First-principles data

rMS-RPBEl run on NbTaW₂ [Fm3̄m, no. 225] finished: volume per atom = 17 A^3/atom
DFT-PBEsol run on GeRh₂Zn [P4/mmm, no. 123] finished: volume per atom = 13 A^3/atom
DFT-PBEsol run on InS₃Sc [P2₁/m, no. 11] (remark: doubtful: it relaxed to a cell whose proportions differ from the given one's by over 8%) finished: volume per atom = 22 A^3/atom
WC run on Pd₃TiZn₆Zr₂ [Imm2, no. 44] finished: volume per atom = 15 A^3/atom
MACE-MPA-0 (machine-learned potential) run on LuO₆Sc₃ [R3, no. 146] finished: volume per atom = 12 A^3/atom
CHGNet 0.3.0 (machine-learned potential) run on InRbS₄Y₂ [P6̄m2, no. 187], +1% biaxial strain in the (11-20) plane finished: volume per atom = 27 A^3/atom
DFT-PBEsol run on TaVNb2W2C6 [Amm2] finished: volume per atom = 10 A^3/atom
rVV10 run on SSeTe₂Zr₂ [P3m1, no. 156], -0.8% uniaxial strain along [11-20] finished: volume per atom = 28 A^3/atom
r2SCAN+rVV10 run on BaGeZn [Cmcm, no. 63] finished: volume per atom = 27 A^3/atom [experiment: BaGeZn (P63/mmc): volume = 27.68 Å³/atom (diffraction)]
PET-OMat-S (machine-learned potential) run on AlGaIn₄N₆ [Pm, no. 6] finished: volume per atom = 14 A^3/atom
DFT-PBEsol run on HKO₂Si [Cmcm, no. 63] (remark: doubtful) finished: volume per atom = 25 A^3/atom
SCAN run on Al₂NbTa [Cmmm, no. 65] finished: volume per atom = 17 A^3/atom
PET-MAD-S 1.6 (machine-learned potential) run on Li2ThSnSe4 [P2/m] finished: volume per atom = 25 A^3/atom
DFT (LDA) run on O₃SiSr [Pm3̄m, no. 221], -0.8% uniaxial strain along [110] finished: volume per atom = 10 A^3/atom [experiment: unstrained O3SiSr (C2/c): volume = 14.92 Å³/atom (293 K, diffraction)]
OFR2 run on RuMoSi4C6 [P3m1] finished: volume per atom = 11 A^3/atom
DFT-PBEsol run on Er₂GaLa [P4/mmm, no. 123] finished: volume per atom = 28 A^3/atom
rVV10 run on AuC₄N₃ [Ima2, no. 46] finished: volume per atom = 16 A^3/atom
vdW-DF3-opt2 run on AuInZr [F4̄3m, no. 216], -2.25% biaxial strain in the (111) plane finished: volume per atom = 22 A^3/atom
MACE-MPA-0 (machine-learned potential) run on BaPdO3 [C2/m] finished: volume per atom = 16 A^3/atom
DFT-r2SCAN run on CaO₂S [Aea2, no. 41] finished: volume per atom = 14 A^3/atom
vdW-DF2 run on LaCuIrP2 [I-4m2] (remark: doubtful: it relaxed to a cell whose proportions differ from the given one's by over 8%) finished: volume per atom = 19 A^3/atom
PET-OMat-S (machine-learned potential) run on InAl3PAs3 [Pmm2], at 2 GPa finished: volume per atom = 23 A^3/atom
DFT-HSE06 run on AuCoP₂Sr₂ [P6̄m2, no. 187] (remark: doubtful) finished: volume per atom = 23 A^3/atom
DFT-PBEsol run on Cd₂HgS₄Sn [Pmm2, no. 25] finished: volume per atom = 27 A^3/atom